First-principles data

InGaAlSb3 (space group P3m1) | PBEsol (remark: doubtful) | elastic modulus C44: 22.61 GPa | Voigt-Reuss-Hill Poisson ratio ν_VRH: 0.296 | hardness (Vickers, empirical estimate): 3.473 GPa | polycrystalline longitudinal elastic wave velocity vl: 3.912 km/s | shear sound speed (polycrystalline): 2.107 km/s | Debye temperature ΘD from the average sound velocity: 223.4 K
tungsten triselenide (space group P-421m) | revPBE | volume per atom: 44.2 Å^3/atom
SnSc2Te4, free-standing 2D crystal | r2SCAN | EA: 4.53 eV
hexagonal YAlO3 (space group P63/mmc) | PBEsol | static dielectric constant ε0: 16.0 [measured: YAlO3 (Pnma): static permittivity 16 (300 K, at 10 GHz)]
MoSSe, sheet, -2% biaxial strain in its plane | PBEsol (remark: doubtful) | E_vac − E_VBM: 5.22 eV
ordered In0.5Al0.5As0.5Sb0.5 (space group Pmm2) | PBE (remark: without LO-TO splitting) | top zone-centre optical mode: 317 1/cm
zinc-blende AlAs (space group F-43m) | PBE | electron effective mass m*: 0.32 m_e [measured: electron mass 0.35 m_e (zincblende, X minimum)]
Ca2GaSb (space group Amm2) | LAK | calculated band-gap energy: 0.00 eV
ordered In0.5GaAl0.5S3 (space group Cm) | PBE (remark: doubtful) | hole effective mass mh* harmonically averaged over directions: 1.076 m_e
ordered Ga0.25Al0.75N (space group P-4m2), -3.6% biaxial strain in the (110) plane | PBEsol+D3(BJ) | lowest zone-center optical phonon frequency (negative if imaginary): 180.6 1/cm
GeCrTe3 (space group R-3), -2% biaxial strain in the (0001) plane | SevenNet-l3i5+D3(BJ) (machine-learned potential) | volume per atom: 26.7 Å^3/atom [measured: unstrained GeCrTe3 (R-3): volume 27.36 Å³/atom (270 K, diffraction)]
ordered Sn0.25Ge0.75Br2 (space group P-6m2), -4.5% biaxial strain in the (0001) plane | rev-vdW-DF2 | volume per atom: 30.2 Å^3/atom
RbGeI3 (space group Pm-3m), at 1 GPa | HSE06@PBE | calculated direct band gap: 0.941 eV
silver indium telluride (space group R3m) | rev-vdW-DF2 | calculated density: 7.167 g cm⁻³ | mean nearest-neighbor separation: 2.890 Å | cell parameter a: 4.424 Å | unit-cell parameter c: 19.60 Å | mean In-site bond distance (CN = 6): 2.985 Å [measured: AgInTe2 (chalcopyrite, I-42d): density 6.12 g/cm³ (X-ray)]
Y3GaN4 (space group P3m1), at 4 GPa | PBE (remark: doubtful) | static dielectric constant ε0: 15.1
Pt7Ni (space group P2/m), +2% biaxial strain in the (001) plane | PBEsol | volume per atom: 14.8 Å^3/atom
TaWCo4 (space group F-43m), no spin | PBE | calculated band-gap energy: 0.00 eV
ScSb (space group P63/mmc) | PBE | volume per atom: 31.7 Å^3/atom [measured: ScSb (Fm-3m): volume 25.14 Å³/atom (diffraction)]
C15 YIr2 | PBEsol | cell parameter a: 7.493 Å | calculated density: 14.94 g cm⁻³ | mean nearest-neighbor separation: 2.802 Å | shortest Y–neighbor distance in the first coordination shell: 3.107 Å | d_max from Y to its first coordination shell: 3.245 Å [measured: a = 7.526 Å (MgCu2 type (C15))]
manganese diboride (space group P6/mmm), +2.25% biaxial strain in the (0001) plane | PET-OMat-S (machine-learned potential) | volume per atom: 7.7 Å^3/atom [measured: unstrained MnB2 (P6/mmm): volume 7.92 Å³/atom (diffraction)]
Zn2PCl (space group P-6m2) | PBEsol | volume per atom: 19.7 Å^3/atom
SnMgO2 (space group Cm) | HSE06@PBE | calculated band-gap energy: 3.30 eV
CoAgCu (space group P3m1), +1.5% shear strain between [11-20] and [0001] | EAM (force field) | strain energy: 0.325 meV/atom | shear stress component: 0.507 GPa
Pt2NiGe2 (space group Amm2), at 5 GPa | PBEsol | calculated band-gap energy: 0.00 eV
MgCoNi2C (space group P4/mmm), +1.5% shear strain between [100] and [001] | r2SCAN | density of states at the Fermi level: 0.621 states/eV per atom | strain energy: 0.635 meV/atom | shear stress component: 1.227 GPa
CsKMgSe2 (space group P-4m2), at 4.5 GPa | GLLB-SC (remark: doubtful) | hole effective mass mh* harmonically averaged over directions: 1.346 m_e
HfWTi3C5 (space group R3m) | PET-OMAD-S (machine-learned potential) | lowest zone-center optical phonon frequency (negative if imaginary): 91.71 1/cm
HfTi3C3N (space group R3m) | GFN1-xTB (tight binding) | lowest zone-center optical phonon frequency (negative if imaginary): 97.70 1/cm
Ag5SnPbO6 (space group P312), -1.5% uniaxial strain along [11-20] | r2SCAN | unit-cell parameter c: 6.462 Å | calculated density: 8.398 g cm⁻³ | mean nearest-neighbor separation: 2.154 Å | shortest Sn–neighbor distance in the first coordination shell: 2.095 Å | d_max from Sn to its first coordination shell: 2.101 Å
manganese selenide (space group R-3m) | LAK | max. atomic spin moment ms: 4.368 μ_B
strontium hexaboride (space group Pm-3m) | PBEsol | volume per atom: 10.4 Å^3/atom
CaGe4S5 (space group I4/mmm) | vdW-DF-C09 | calculated direct band gap: 0.339 eV